trigonal Tb2CdTl3 (P3m1) | r²SCAN (remark: 4f levels left out) | theoretical bandgap: 0.00 eV
orthorhombic Ba2Ta2O7 (Cmcm) | GW (G0W0 from r²SCAN) | theoretical bandgap: 4.93 eV
MnBr3 (P-1) | HSE | theoretical bandgap: 1.57 eV
TlCuI2 (I-4m2) | HSE | theoretical bandgap: 2.46 eV
orthorhombic LuYAl2O6 (Pmc21) | DD-r²SCANH with spin-orbit coupling | theoretical bandgap: 8.87 eV
tetragonal TaO2 (tantalum(IV) oxide) (P-421m) | r²SCAN+rVV10 | theoretical bandgap: 0.42 eV; vs observed: TaO2 (P42/mnm): band gap = 0.3 eV (film, spectroscopic ellipsometry)
rhombohedral RbTlO2 (R-3m) | r²SCAN | theoretical bandgap: 1.28 eV
monoclinic SrAl4O7 (strontium dialuminate) (C2/c) | HSE | theoretical bandgap: 5.59 eV; vs observed: SrAl4O7 (C2/c): optical gap = 5.11 eV (powder, doped with 15% Dy3+, combustion synthesis, UV absorption)
hexagonal Sc2O2Se (P63/mmc) | HSE | theoretical bandgap: 2.17 eV
trigonal TlLaSnCl6 (P3) | DD-r²SCANH with spin-orbit coupling | theoretical bandgap: 4.56 eV
orthorhombic SrMg5Sn3 (Cmcm) | r²SCAN | theoretical bandgap: 0.00 eV
cubic Na3SbTe4 (I-43m) | HSE | theoretical bandgap: 0.41 eV
SrCa2I6 (P312) | DD-r²SCANH with spin-orbit coupling | theoretical bandgap: 5.51 eV
perovskite-type rubidium niobate (Amm2) | HSE | theoretical bandgap: 3.76 eV
KAuSe (Cmme) | HSE | theoretical bandgap: 3.07 eV
Na2Ca3AgSb3 (Amm2) | HSE | theoretical bandgap: 1.30 eV
cubic Mg4As2S (Fd-3m) | HSE | theoretical bandgap: 0.89 eV
orthorhombic BaCl2 (Pnma) | HSE | theoretical bandgap: 6.34 eV
tetragonal LaAcCrS4 (I4mm) | HSE | theoretical bandgap: 0.98 eV
hexagonal Rb3As (trirubidium arsenide) (P63/mmc) | HSE | theoretical bandgap: 0.35 eV
tetragonal LiOH (anhydrous lithium hydroxide) (P4/nmm) | HSE | theoretical bandgap: 6.15 eV
LaBiO4 (C2/c) | r²SCAN | theoretical bandgap: 1.45 eV
orthorhombic AlNbO4 (aluminium niobate) (Pbcn) | HSE | theoretical bandgap: 4.27 eV
hexagonal BaSrSi4 (P6/mmm) | r²SCAN | theoretical bandgap: 0.00 eV